Simulation summary

GGA-PBEsol predicts that TlAu7O4 (space group C2/m) has an effective mass of electrons of 0.40 m_e.
GGA-PBE gives AgH2NaO2 (space group P21212) (+2% uniaxial deformation along [100]) an effective mass of electrons of 1.63 m_e.
GGA-PBEsol gives Al3CoNi3Pt (space group Pm) (applied [001]–[010] shear of +4.5%) an average nearest-neighbour interatomic distance of 2.415 Å, a minimum first-shell distance around Pt of 2.549 Å and a first-shell Pt bond distance (max.) of 2.770 Å.
HSE03 predicts that 1T-HfSe2 (space group P-3m1) has a computed band gap Eg of 0.7 eV. In the lab, HfSe2 (P-3m1) shows a band gap of 1.22 eV (CdI2-type layered hexagonal, single crystal, 300 K, optical absorption).